Relaxed structures from a DFT study of interstitial Mn in As2Se3 (P21/c)

They can include metastable forms and reference structures, such as a clean host or a free molecule. Learned potentials proposed many of the starting structures, and made any amorphous part.

A periodic cell (As24MnSe36, charge -3), relaxed in r2SCAN+rVV10:
61
Lattice="0 9.9959 0 0.1042 0 12.0943 12.9675 0 0.0064" pbc="T T T"
As 0.27 3.71 0.114
As 12.214 6.71 0.14
As 3.819 6.727 0.179
As 8.17 6.837 0.161
Se 0.189 8.741 1.155
Se 4.447 8.817 1.173
Se 8.526 8.979 1.165
Se 6.115 2.08 1.354
Se 1.889 2.063 1.5
Se 11.293 1.544 1.57
Se 6.615 5.939 1.85
Se 2.369 5.899 1.928
Se 10.706 6.112 1.871
As 9.49 2.522 2.915
As 1.667 8.013 2.865
As 6.012 8.05 2.869
As 10.116 8.513 2.919
As 4.853 3.025 3.181
As 0.53 2.852 3.287
Se 8.818 0.587 4.117
Se 4.34 0.887 4.184
Se 0.096 0.79 4.483
Se 6.786 3.744 4.53
Se 0.244 6.943 4.547
Se 4.604 7.004 4.585
Se 8.894 7.159 4.572
Se 10.693 3.662 4.761
Se 2.183 3.735 4.934
As 2.906 1.731 6.001
As 11.389 1.753 6.014
As 6.586 2.043 6.182
As 1.673 8.101 6.169
As 5.98 8.225 6.202
As 10.269 8.318 6.217
Se 6.667 6.154 7.202
Se 10.894 6.213 7.195
Se 2.3 6.068 7.288
Se 4.58 2.842 7.407
Se 12.706 3.021 7.623
Se 8.281 3.035 7.655
Se 0.179 9.033 7.828
Se 4.439 9.014 7.927
Se 8.737 9.124 7.942
As 3.883 6.876 8.92
As 8.191 6.98 8.908
As 12.411 6.977 8.935
As 11.418 1.72 9.313
As 2.184 1.938 9.46
As 7.036 2.026 9.505
Se 10.754 4.447 10.197
Se 1.975 4.123 10.265
Se 6.207 4.127 10.305
Se 2.461 7.863 10.644
Se 6.778 7.997 10.61
Se 11.03 8.097 10.617
Se 0.141 0.888 10.757
Se 4.004 1.157 10.916
Se 8.773 1.583 11.123
Mn 11.587 2.574 11.537
As 4.635 3.22 11.946
As 9.471 3.755 12.02

A periodic cell (As24MnSe36, charge -3, atomic moments summing to 3.6 μB), relaxed in r2SCAN+rVV10 with forces of up to 0.17 eV/Å left:
61
Lattice="0 9.9959 0 0.1042 0 12.0943 12.9675 0 0.0064" pbc="T T T"
Mn 11.495 2.565 0.012
As 12.252 6.675 0.118
As 3.709 6.828 0.136
As 8.033 6.848 0.124
As 0.702 3.628 0.628
Se 0.022 8.768 1.14
Se 4.386 8.911 1.138
Se 8.706 8.885 1.187
Se 6.22 2.078 1.392
Se 2.018 1.83 1.511
Se 6.508 5.98 1.836
Se 10.738 5.916 1.871
Se 2.317 6.014 1.927
Se 10.944 1.298 1.972
As 5.911 8.092 2.839
As 1.518 8.103 2.874
As 10.256 8.061 2.88
As 9.373 2.685 3.146
As 0.467 2.776 3.101
As 4.86 3.045 3.145
Se 4.314 0.946 4.196
Se 8.565 0.777 4.394
Se 0.17 6.912 4.513
Se 8.846 7.028 4.597
Se 4.512 7.07 4.554
Se 2.051 3.841 4.699
Se 6.569 3.832 4.711
Se 0.246 0.55 4.782
Se 10.867 3.679 4.769
As 2.754 1.865 5.868
As 11.504 1.666 6.011
As 7.013 1.843 5.962
As 1.545 8.171 6.143
As 10.317 8.201 6.194
As 5.836 8.339 6.207
Se 10.879 6.104 7.231
Se 6.557 6.256 7.199
Se 2.068 6.043 7.261
Se 4.32 3.119 7.365
Se 8.469 3.055 7.531
Se 12.795 3.014 7.564
Se 4.223 8.996 7.828
Se 13.004 8.969 7.867
Se 8.804 9.075 7.91
As 3.642 6.692 8.918
As 12.458 6.851 8.926
As 8.113 6.985 8.889
As 11.487 1.664 9.101
As 2.794 2.328 9.111
As 7.082 2.097 9.293
Se 6.376 4.209 10.214
Se 2.366 4.406 10.158
Se 10.995 4.35 10.51
Se 2.352 7.926 10.613
Se 11.041 7.965 10.613
Se 6.738 8.064 10.598
Se 13.046 1.152 10.761
Se 4.278 1.286 10.77
Se 8.723 1.465 10.971
As 4.847 3.299 11.898
As 9.303 3.592 11.982

A periodic cell (As24MnSe36, atomic moments summing to 3.1 μB), relaxed in r2SCAN+rVV10 with forces of up to 0.10 eV/Å left:
61
Lattice="0 9.9959 0 0.1042 0 12.0943 12.9675 0 0.0064" pbc="T T T"
As 3.697 6.791 0.141
As 8.106 6.778 0.105
As 12.39 6.744 0.159
Se 6.393 1.821 1.213
Se 0.042 8.801 1.212
Se 4.371 8.828 1.241
Se 8.711 8.789 1.23
Se 10.61 1.949 1.44
Se 1.98 2.064 1.518
Se 6.416 5.908 1.689
Se 2.212 5.905 1.866
Se 10.853 5.86 1.852
Mn 6.917 3.702 2.599
As 1.62 8.019 2.875
As 10.287 7.967 2.878
As 5.921 8.084 2.925
As 9.26 2.836 3.216
As 0.48 2.998 3.207
As 4.669 3.465 3.519
Se 12.858 0.857 4.183
Se 4.317 1.102 4.2
Se 8.544 0.785 4.252
Se 0.238 6.981 4.599
Se 4.547 7.023 4.604
Se 8.88 6.956 4.599
Se 10.703 3.745 4.894
Se 1.887 3.777 4.988
Se 6.484 3.924 5.015
As 2.723 1.696 5.919
As 7.063 1.655 5.964
As 11.416 1.702 5.959
As 1.645 8.211 6.194
As 5.971 8.236 6.215
As 10.301 8.193 6.18
Se 10.926 6.147 7.256
Se 2.304 6.173 7.269
Se 6.587 6.181 7.316
Se 4.112 2.945 7.519
Se 8.547 2.87 7.496
Se 12.808 2.967 7.516
Se 0.122 9.056 7.904
Se 4.437 9.1 7.894
Se 8.774 9.063 7.866
As 12.5 6.943 8.92
As 3.851 6.993 8.939
As 8.185 6.963 8.926
As 7.151 1.873 9.213
As 2.711 1.955 9.249
As 11.392 1.952 9.267
Se 6.589 4.014 10.175
Se 2.172 4.078 10.265
Se 10.802 4.061 10.259
Se 2.414 8.021 10.631
Se 6.802 7.998 10.642
Se 11.106 7.975 10.642
Se 8.801 1.091 10.813
Se 4.295 1.153 10.878
Se 12.972 1.198 10.957
As 5.072 3.164 11.92
As 9.236 3.151 11.932
As 0.665 3.251 11.99

A periodic cell (As24MnSe36, charge -1, atomic moments summing to 2.4 μB), relaxed in r2SCAN+rVV10 with forces of up to 0.16 eV/Å left:
61
Lattice="0 9.9959 0 0.1042 0 12.0943 12.9675 0 0.0064" pbc="T T T"
As 8.064 6.764 0.119
As 12.437 6.715 0.15
As 3.841 6.949 0.17
Se 0.096 8.782 1.183
Se 8.785 8.834 1.221
Se 4.44 9.022 1.254
Se 1.96 2.05 1.449
Se 10.608 2.013 1.493
Se 6.507 1.824 1.607
Se 10.894 5.889 1.841
Se 2.363 5.971 1.857
Se 6.527 6.039 1.854
As 10.318 8.009 2.862
As 1.682 8.053 2.86
As 6.024 8.167 2.877
As 4.966 2.981 3.015
As 0.532 3.01 3.193
As 9.15 2.954 3.205
Se 4.268 0.936 4.165
Se 12.905 0.895 4.215
Se 8.657 0.869 4.31
Se 4.612 7.048 4.545
Se 0.314 6.969 4.565
Se 8.913 6.965 4.568
Se 2.11 3.808 4.847
Se 6.408 3.813 4.817
Se 10.736 3.793 4.867
As 2.789 1.757 5.884
As 7.023 1.77 5.894
As 11.363 1.752 5.917
As 10.369 8.13 6.16
As 1.702 8.174 6.191
As 5.983 8.229 6.183
Se 2.351 6.118 7.238
Se 10.99 6.083 7.246
Se 6.636 6.177 7.234
Se 12.785 2.937 7.543
Se 4.187 2.886 7.567
Se 8.27 2.956 7.636
Se 8.882 9.066 7.834
Se 0.165 9.024 7.891
Se 4.455 9.04 7.883
As 3.893 6.928 8.922
As 12.553 6.902 8.9
As 8.196 7 8.89
As 6.985 1.493 9.087
As 2.739 1.815 9.225
As 11.376 1.927 9.242
Se 2.086 3.982 10.151
Se 10.767 4.032 10.251
Se 6.748 4.619 10.564
Se 2.411 7.896 10.601
Se 11.145 7.92 10.619
Se 6.851 8.108 10.611
Se 4.178 0.954 10.905
Se 8.498 1.127 10.949
Se 12.907 1.14 10.941
Mn 6.139 2.301 11.293
As 4.757 4.155 11.718
As 0.621 3.208 11.929
As 9.257 3.237 11.985

A periodic cell (As24MnSe36, charge -2, atomic moments summing to 3.1 μB), relaxed in r2SCAN+rVV10:
61
Lattice="0 9.9959 0 0.1042 0 12.0943 12.9675 0 0.0064" pbc="T T T"
Mn 11.54 2.661 0.079
As 3.709 6.828 0.138
As 8.002 6.827 0.131
As 12.371 6.72 0.177
As 0.822 3.672 0.672
Se 4.364 8.91 1.15
Se 0.047 8.808 1.156
Se 8.707 8.853 1.194
Se 6.269 2.087 1.387
Se 2.038 1.813 1.549
Se 10.821 5.915 1.885
Se 2.283 6.036 1.941
Se 6.479 5.99 1.851
Se 10.959 1.359 1.98
As 10.252 8.04 2.89
As 1.543 8.136 2.924
As 5.893 8.11 2.856
As 0.514 2.819 3.13
As 4.907 3.067 3.134
As 9.378 2.74 3.164
Se 4.379 0.968 4.192
Se 8.579 0.805 4.369
Se 0.193 6.958 4.565
Se 8.853 7.044 4.623
Se 4.49 7.111 4.574
Se 2.106 3.852 4.718
Se 6.596 3.861 4.71
Se 0.241 0.572 4.763
Se 10.876 3.682 4.816
As 2.814 1.861 5.866
As 7.028 1.858 5.942
As 11.518 1.663 6.006
As 10.313 8.221 6.223
As 1.551 8.263 6.187
As 5.813 8.368 6.239
Se 2.086 6.104 7.249
Se 10.919 6.131 7.23
Se 6.562 6.277 7.194
Se 4.338 3.141 7.362
Se 8.465 3.076 7.524
Se 12.849 3.058 7.527
Se 13.012 9.027 7.94
Se 4.237 9.071 7.869
Se 8.803 9.114 7.932
As 3.662 6.725 8.913
As 12.523 6.865 8.913
As 8.111 7.003 8.885
As 2.821 2.356 9.119
As 11.46 1.962 9.17
As 7.05 2.08 9.238
Se 6.409 4.195 10.195
Se 2.387 4.445 10.154
Se 10.94 4.172 10.267
Se 2.359 7.934 10.618
Se 11.075 7.859 10.643
Se 6.728 8.057 10.608
Se 13.009 1.217 10.783
Se 4.303 1.306 10.775
Se 8.689 1.387 10.929
As 4.895 3.309 11.903
As 9.283 3.476 11.901

A periodic cell (As24MnSe36, atomic moments summing to 3.1 μB), relaxed in r2SCAN+rVV10 with forces of up to 0.11 eV/Å left:
61
Lattice="0 9.9959 0 0.1042 0 12.0943 12.9675 0 0.0064" pbc="T T T"
As 4.019 6.249 0.147
As 12.324 6.818 0.111
As 8.174 6.714 0.156
Mn 1.995 7.555 0.588
Se 4.537 8.517 1.011
Se 8.774 8.805 1.164
Se 12.942 8.993 1.173
Se 1.877 1.94 1.503
Se 6.269 1.874 1.504
Se 10.568 2.045 1.498
Se 2.572 5.558 1.868
Se 10.943 5.935 1.875
Se 6.785 5.837 1.953
As 6.024 7.959 2.847
As 10.276 8.037 2.888
As 1.561 8.453 2.904
As 4.849 2.943 3.184
As 0.532 3.033 3.234
As 9.116 3.024 3.201
Se 4.258 0.855 4.231
Se 8.581 0.905 4.225
Se 12.823 0.957 4.275
Se 0.346 7.037 4.433
Se 4.561 7.005 4.542
Se 8.882 7.016 4.587
Se 2.126 3.797 4.887
Se 6.372 3.779 4.869
Se 10.642 3.9 4.86
As 2.748 1.739 5.94
As 7.046 1.74 5.931
As 11.329 1.882 5.951
As 1.668 8.255 6.105
As 5.959 8.205 6.18
As 10.341 8.233 6.166
Se 2.283 6.247 7.241
Se 11.043 6.195 7.199
Se 6.574 6.164 7.256
Se 4.15 2.959 7.544
Se 8.429 2.975 7.534
Se 12.77 3.076 7.535
Se 13.028 9.161 7.726
Se 4.455 9.13 7.849
Se 8.817 9.018 7.898
As 8.225 6.887 8.873
As 12.599 7.07 8.855
As 3.716 7.141 9.013
As 2.736 1.934 9.258
As 7.071 1.904 9.255
As 11.377 2.071 9.259
Se 6.467 3.999 10.27
Se 2.249 4.07 10.289
Se 10.735 4.155 10.282
Se 2.166 8.4 10.376
Se 6.853 7.878 10.621
Se 11.096 8.028 10.563
Se 4.281 1.084 10.924
Se 8.672 1.161 10.916
Se 12.934 1.282 10.919
As 4.987 3.1 11.988
As 9.243 3.227 11.98
As 0.692 3.298 11.999

A periodic cell (As48MnSe72, charge +3, atomic moments summing to 3.8 μB), relaxed in r2SCAN+rVV10:
121
Lattice="0.1042 9.9959 12.0943 -0.1042 9.9959 -12.0943 -12.9675 9.9959 -0.0064" pbc="T T T"
Se -2.519 12.019 -10.634
Se -6.448 15.903 -10.238
As -11.358 18.011 -9.257
As -3.932 13.024 -8.916
Se -4.519 10.907 -7.917
Se -0.196 10.892 -7.94
Se -12.743 17.015 -7.499
Se -8.461 17.039 -7.546
Se -6.679 13.795 -7.237
Se -2.362 13.797 -7.242
As -10.373 21.726 -6.259
As -6.014 11.746 -6.183
As -1.716 11.721 -6.234
As -7.056 18.281 -5.986
As -2.734 8.243 -5.913
As -11.321 18.248 -5.938
Se -2.07 6.193 -4.859
Se -10.597 16.204 -4.871
Se -2.071 16.17 -4.872
Se -6.625 16.221 -4.786
Se -8.974 12.97 -4.604
Se -4.611 12.99 -4.596
Se -0.326 12.977 -4.617
Se -8.991 22.972 -4.63
Se -8.547 19.195 -4.256
Se -4.229 9.082 -4.18
Se -4.289 19.046 -4.203
Se -12.842 19.072 -4.217
As -8.942 17.017 -3.33
As -4.816 6.966 -3.181
As -0.489 6.968 -3.21
As -4.885 16.95 -3.188
As -0.513 16.949 -3.184
As -10.514 22.052 -3.007
As -6.028 11.984 -2.871
As -1.725 11.955 -2.921
As -5.973 21.913 -2.877
As -10.359 11.973 -2.846
Se -2.301 4.085 -1.859
Se -10.957 14.095 -1.868
Se -6.594 14.104 -1.863
Se -10.987 24.13 -1.897
Se -2.21 14.046 -1.848
Se -6.229 7.97 -1.463
Se -1.854 8.016 -1.458
Se -1.934 17.938 -1.46
Se -6.227 17.99 -1.452
Se -10.626 17.92 -1.418
Se -8.906 21.118 -1.332
Se -0.138 1.188 -1.155
Se -8.763 11.201 -1.194
Se -4.454 11.189 -1.201
Se -4.44 21.182 -1.176
Se -0.133 11.18 -1.144
As -3.8 13.235 -0.158
As -12.478 23.285 -0.173
As -3.803 3.254 -0.133
As -12.457 13.247 -0.14
As -8.125 13.249 -0.149
As -8.204 23.167 -0.123
Mn -10.804 19.991 -0.004
As -4.841 6.739 0.131
As -0.441 6.818 0.12
As -0.519 16.735 0.145
As -9.155 26.733 0.132
As -9.134 16.693 0.164
As -4.843 16.75 0.156
Se -8.511 18.804 1.141
Se -8.506 8.805 1.153
Se -4.205 8.803 1.174
Se -4.189 18.797 1.2
Se -12.848 28.779 1.185
Se -12.704 18.863 1.322
Se -2.417 11.994 1.45
Se -10.985 22.06 1.409
Se -11.052 12.023 1.452
Se -6.71 12.047 1.457
Se -6.79 21.969 1.455
Se -6.434 15.939 1.847
Se -1.898 6.002 1.869
Se -10.625 15.849 1.889
Se -2.05 15.881 1.86
Se -10.655 25.884 1.86
As -6.935 8.042 2.816
As -2.671 8.072 2.874
As -6.918 18.03 2.919
As -2.616 18 2.869
As -11.097 17.927 2.998
As -12.486 13.017 3.159
As -8.131 13.036 3.181
As -3.758 13.035 3.185
As -8.156 23.017 3.208
As -12.671 22.964 3.322
Se -8.718 10.908 4.154
Se -4.355 10.939 4.201
Se -8.77 20.909 4.208
Se -0.098 10.791 4.254
Se -4.03 7.003 4.582
Se -12.62 17.008 4.621
Se -8.318 17.008 4.614
Se -4.034 16.995 4.594
Se -10.929 13.799 4.844
Se -2.018 13.765 4.783
Se -6.573 13.815 4.87
Se -11.016 23.778 4.864
As -5.906 11.766 5.896
As -10.291 21.732 5.928
As -1.588 11.704 5.985
As -2.634 8.223 6.195
As -6.927 18.263 6.231
As -11.239 18.254 6.251
Se -10.578 16.185 7.241
Se -6.281 16.188 7.24
Se -0.183 12.945 7.544
Se -4.51 12.986 7.51
Se -12.789 19.077 7.932
Se -8.449 19.091 7.937
As -9.021 16.967 8.927
As -1.605 11.946 9.275
Se -6.642 13.987 10.222
Se -10.456 17.961 10.634

A periodic cell (As48MnSe72, charge +1, atomic moments summing to 4 μB), relaxed in r2SCAN+rVV10:
121
Lattice="0.1042 9.9959 12.0943 -0.1042 9.9959 -12.0943 -12.9675 9.9959 -0.0064" pbc="T T T"
Se -2.51 12.007 -10.636
Se -6.471 15.909 -10.243
As -11.366 18.031 -9.25
As -3.926 13.015 -8.919
Se -4.499 10.897 -7.906
Se -0.198 10.891 -7.919
Se -12.774 17.018 -7.52
Se -8.456 17.019 -7.521
Se -6.641 13.798 -7.237
Se -2.364 13.797 -7.238
As -6.003 11.744 -6.182
As -1.715 11.731 -6.21
As -10.358 21.729 -6.225
As -2.747 8.249 -5.916
As -11.369 18.241 -5.929
As -7.063 18.247 -5.928
Se -2.11 6.195 -4.861
Se -10.702 16.187 -4.879
Se -6.44 16.188 -4.863
Se -2.064 16.19 -4.873
Se -8.946 12.97 -4.585
Se -4.604 12.974 -4.576
Se -0.321 12.987 -4.604
Se -8.966 22.968 -4.616
Se -4.252 9.097 -4.192
Se -12.886 19.077 -4.204
Se -8.575 19.109 -4.2
Se -4.256 19.072 -4.19
As -9.092 16.959 -3.264
As -4.824 6.978 -3.18
As -0.529 6.964 -3.2
As -4.842 16.951 -3.203
As -0.507 16.969 -3.187
As -10.454 22.03 -2.952
As -10.353 11.957 -2.855
As -6.015 11.962 -2.852
As -1.706 11.967 -2.893
As -5.997 21.933 -2.871
Se -2.279 4.083 -1.856
Se -10.951 14.078 -1.863
Se -6.607 14.08 -1.859
Se -2.24 14.066 -1.851
Se -10.955 24.159 -1.891
Se -6.24 7.986 -1.462
Se -10.645 17.825 -1.456
Se -6.245 17.964 -1.479
Se -1.928 17.963 -1.467
Se -1.886 8 -1.449
Se -8.884 21.173 -1.288
Se -0.139 1.171 -1.197
Se -8.778 11.177 -1.19
Se -4.438 11.187 -1.18
Se -4.443 21.187 -1.19
Se -0.119 11.241 -1.114
As -12.448 23.357 -0.163
As -3.795 3.252 -0.138
As -12.47 13.233 -0.15
As -8.127 13.228 -0.145
As -3.792 13.238 -0.136
As -8.13 23.282 -0.123
Mn -10.808 19.992 -0.006
As -4.851 6.745 0.134
As -0.517 6.707 0.119
As -4.854 16.751 0.132
As -0.52 16.761 0.14
As -9.144 26.749 0.139
As -9.166 16.627 0.153
Se -8.528 18.747 1.11
Se -8.508 8.824 1.192
Se -4.204 8.802 1.187
Se -4.208 18.802 1.176
Se -12.835 28.807 1.178
Se -12.729 18.81 1.278
Se -6.761 21.99 1.445
Se -10.969 22.159 1.446
Se -11.064 12.011 1.452
Se -6.719 12.026 1.463
Se -2.401 12.025 1.475
Se -6.406 15.924 1.847
Se -1.986 5.937 1.861
Se -10.659 15.824 1.881
Se -2.04 15.909 1.856
Se -10.664 25.905 1.852
As -2.631 18.028 2.848
As -6.94 8.045 2.852
As -2.65 8.056 2.868
As -11.16 17.952 2.942
As -6.941 18.022 2.89
As -12.483 13.012 3.167
As -8.14 13.019 3.183
As -3.805 13.037 3.199
As -8.117 23.025 3.196
As -12.523 23.023 3.253
Se -8.728 10.896 4.169
Se -4.391 10.916 4.186
Se -0.073 10.879 4.196
Se -8.728 20.907 4.192
Se -4.027 7.019 4.583
Se -12.649 17.014 4.606
Se -8.325 17.001 4.6
Se -4.043 17.015 4.573
Se -10.919 13.791 4.848
Se -6.583 13.798 4.869
Se -2.207 13.8 4.859
Se -10.913 23.797 4.868
As -5.913 11.746 5.903
As -1.584 11.741 5.924
As -10.247 21.742 5.917
As -2.63 8.246 6.188
As -11.256 18.253 6.215
As -6.931 18.257 6.206
Se -10.591 16.196 7.236
Se -6.282 16.192 7.234
Se -4.516 12.973 7.508
Se -0.19 12.968 7.517
Se -12.782 19.092 7.914
Se -8.449 19.096 7.915
As -9.027 16.976 8.917
As -1.602 11.947 9.238
Se -6.556 14.056 10.23
Se -10.446 17.976 10.631

A periodic cell (As48MnSe72, charge -1, atomic moments summing to 2.4 μB), relaxed in r2SCAN+rVV10:
121
Lattice="0.1042 9.9959 12.0943 -0.1042 9.9959 -12.0943 -12.9675 9.9959 -0.0064" pbc="T T T"
Se -2.513 12.001 -10.644
Se -6.412 15.899 -10.248
As -11.335 18.024 -9.296
As -3.909 13.025 -8.922
Se -4.496 10.914 -7.911
Se -0.191 10.87 -7.876
Se -12.729 16.981 -7.581
Se -8.459 17.002 -7.522
Se -2.323 13.819 -7.27
Se -6.632 13.826 -7.222
As -6.007 11.761 -6.189
As -1.704 11.779 -6.185
As -10.345 21.73 -6.15
As -2.698 8.224 -5.96
As -11.389 18.26 -5.972
As -7.101 18.227 -5.871
Se -2.04 6.197 -4.885
Se -2.029 16.18 -4.9
Se -6.509 16.183 -4.806
Se -10.739 16.274 -4.812
Se -8.932 12.961 -4.584
Se -4.622 12.99 -4.577
Se -0.301 13.02 -4.595
Se -8.963 22.981 -4.557
Se -0.05 9.182 -4.376
Se -4.201 9.087 -4.226
Se -4.241 19.042 -4.231
Se -8.604 19.184 -4.196
As -4.766 6.967 -3.228
As -0.449 7.091 -3.25
As -4.838 16.932 -3.219
As -0.472 16.971 -3.228
As -9.387 17.22 -3
As -10.335 11.912 -2.883
As -6.009 11.943 -2.858
As -1.707 12.025 -2.863
As -6.065 21.946 -2.854
As -10.379 21.973 -2.821
Se -2.326 4.024 -1.884
Se -2.342 14.128 -1.862
Se -10.945 24.122 -1.869
Se -10.887 14.018 -1.84
Se -6.639 14.035 -1.836
Se -10.963 18.462 -1.646
Se -6.179 7.962 -1.49
Se -1.857 7.965 -1.461
Se -6.213 17.907 -1.462
Se -1.903 17.965 -1.507
Se -0.135 1.142 -1.206
Se -8.762 11.083 -1.234
Se -4.43 11.177 -1.185
Se -0.157 11.264 -1.174
Se -4.501 21.15 -1.186
Se -8.832 21.212 -1.118
As -3.825 3.213 -0.152
As -0.547 6.382 -0.124
As -8.144 13.124 -0.139
As -12.4 13.172 -0.127
As -3.823 13.24 -0.132
As -12.468 23.327 -0.136
As -8.119 23.277 -0.131
As -4.784 6.745 0.123
As -4.759 16.723 0.122
As -0.505 16.742 0.095
As -9.113 26.739 0.095
As -9.155 16.326 0.208
Mn -11.353 17.452 0.56
Se -8.495 18.525 1.055
Se -4.121 18.795 1.142
Se -12.804 28.79 1.127
Se -8.457 8.793 1.162
Se -4.12 8.792 1.166
Se -12.912 19.154 1.267
Se -11.047 11.87 1.463
Se -6.725 11.934 1.479
Se -2.407 12.047 1.481
Se -6.743 22.018 1.461
Se -11.037 22.194 1.486
Se -1.899 5.895 1.808
Se -1.99 15.896 1.833
Se -10.64 25.903 1.807
Se -10.602 15.57 1.884
Se -6.172 15.86 1.903
As -2.49 8.039 2.797
As -6.906 17.988 2.787
As -2.582 18.012 2.836
As -6.915 8.008 2.862
As -11.33 18.509 2.861
As -12.422 12.951 3.169
As -8.155 12.959 3.181
As -3.855 13.027 3.197
As -12.462 23.139 3.229
As -8.107 23.064 3.198
Se -8.734 10.86 4.225
Se -4.4 10.899 4.198
Se -0.109 11.018 4.222
Se -8.71 20.941 4.16
Se -3.942 7.019 4.523
Se -8.323 17.024 4.532
Se -4.021 17.004 4.529
Se -12.609 17.134 4.479
Se -10.87 13.766 4.843
Se -6.603 13.774 4.855
Se -2.337 13.867 4.885
Se -10.867 23.846 4.908
As -5.929 11.729 5.911
As -1.623 11.825 5.929
As -10.225 21.757 5.889
As -6.899 18.218 6.127
As -11.245 18.269 6.131
As -2.579 8.234 6.153
Se -10.607 16.2 7.16
Se -6.236 16.176 7.19
Se -4.547 12.957 7.521
Se -0.208 12.995 7.542
Se -12.755 19.095 7.879
Se -8.402 19.06 7.859
As -9.023 16.945 8.836
As -1.6 11.909 9.228
Se -6.505 14.082 10.224
Se -10.409 17.954 10.58

A periodic cell (As48MnSe72, charge -3, atomic moments summing to 2.4 μB), relaxed in r2SCAN+rVV10:
121
Lattice="0.1042 9.9959 12.0943 -0.1042 9.9959 -12.0943 -12.9675 9.9959 -0.0064" pbc="T T T"
Se -2.542 11.972 -10.571
Se -6.466 15.88 -10.237
As -11.393 18.116 -9.234
As -3.939 12.994 -8.844
Se -4.584 10.903 -7.833
Se -0.171 10.859 -7.84
Se -12.789 17.045 -7.55
Se -8.422 17.044 -7.536
Se -6.741 13.811 -7.24
Se -2.346 13.755 -7.184
As -10.162 21.716 -6.18
As -1.707 11.707 -6.114
As -6.104 11.794 -6.125
As -2.802 8.248 -5.883
As -11.355 18.176 -5.939
As -7.019 18.245 -5.919
Se -2.128 6.147 -4.943
Se -10.643 16.106 -4.942
Se -6.371 16.191 -4.868
Se -2.12 16.096 -4.781
Se -4.63 12.97 -4.557
Se -8.986 13.065 -4.582
Se -0.354 12.848 -4.482
Se -12.869 18.983 -4.227
Se -8.557 19.063 -4.209
Se -4.193 19.069 -4.239
Se -4.307 9.045 -4.145
As -0.533 6.858 -3.264
As -4.935 6.908 -3.223
As -9.141 16.927 -3.232
As -4.82 16.994 -3.18
As -0.547 16.914 -3.107
As -10.35 12.007 -2.907
As -5.986 21.993 -2.877
As -10.266 22.289 -2.905
As -1.481 11.443 -2.778
As -6.039 12.03 -2.796
Se -6.75 14.155 -1.899
Se -10.598 24.374 -1.889
Se -2.285 4.077 -1.773
Se -10.95 14.082 -1.806
Se -2.229 14.4 -1.744
Se -1.923 7.84 -1.512
Se -6.28 7.938 -1.467
Se -10.587 17.929 -1.522
Se -6.26 18.045 -1.495
Se -1.954 18.081 -1.439
Se -12.749 21.05 -1.259
Se -8.73 21.235 -1.294
Se -8.797 11.196 -1.215
Se -4.442 21.158 -1.195
Se -0.126 1.166 -1.131
Se -4.435 11.457 -1.085
Mn -1.481 12.538 -0.38
As -8.171 13.246 -0.151
As -8.159 23.243 -0.167
As -3.831 3.197 -0.091
As -12.424 13.198 -0.078
As -3.746 13.608 -0.148
As -0.521 6.623 0.083
As -4.869 6.689 0.106
As -9.182 16.742 0.101
As -4.863 16.86 0.148
As -9.154 26.762 0.142
As -0.638 16.785 0.167
As -12.39 23.682 0.677
Se -4.126 8.736 1.116
Se -12.827 18.668 1.139
Se -8.45 8.841 1.158
Se -8.621 18.809 1.17
Se -4.307 18.914 1.247
Se -12.881 28.831 1.211
Se -6.671 12.068 1.393
Se -10.978 21.903 1.446
Se -11.011 11.971 1.508
Se -6.79 21.978 1.483
Se -1.914 11.327 1.713
Se -2.043 5.801 1.808
Se -10.66 15.817 1.818
Se -6.401 15.958 1.83
Se -2.172 16.007 1.897
Se -10.613 25.988 1.921
As -2.573 7.938 2.814
As -6.897 8.028 2.827
As -11.338 17.885 2.874
As -7.061 18.039 2.865
As -2.725 18.122 2.904
As -3.463 12.637 3.025
As -12.594 22.758 3.043
As -12.418 12.964 3.247
As -7.993 13.049 3.174
As -8.23 22.973 3.191
Se -8.58 10.92 4.143
Se -4.26 10.71 4.265
Se -8.796 20.891 4.251
Se -3.979 6.933 4.557
Se -12.72 16.794 4.565
Se -8.431 16.963 4.572
Se -4.114 17.059 4.607
Se -2.028 13.597 4.741
Se -6.262 13.772 4.711
Se -12.78 20.461 4.738
Se -11.027 23.838 4.717
Se -10.837 13.743 4.885
As -5.784 11.746 5.875
As -10.435 21.826 5.862
As -1.448 11.586 6.016
As -2.549 8.143 6.17
As -11.378 18.144 6.168
As -7.122 18.254 6.215
Se -6.405 16.173 7.2
Se -10.883 16.058 7.326
Se -8.605 12.996 7.369
Se -4.424 12.985 7.503
Se -0.176 13.019 7.598
Se -12.897 19.001 7.876
Se -8.691 18.991 7.863
As -9.236 16.744 8.928
As -1.571 11.978 9.292
Se -6.436 14.101 10.256
Se -10.505 17.928 10.659
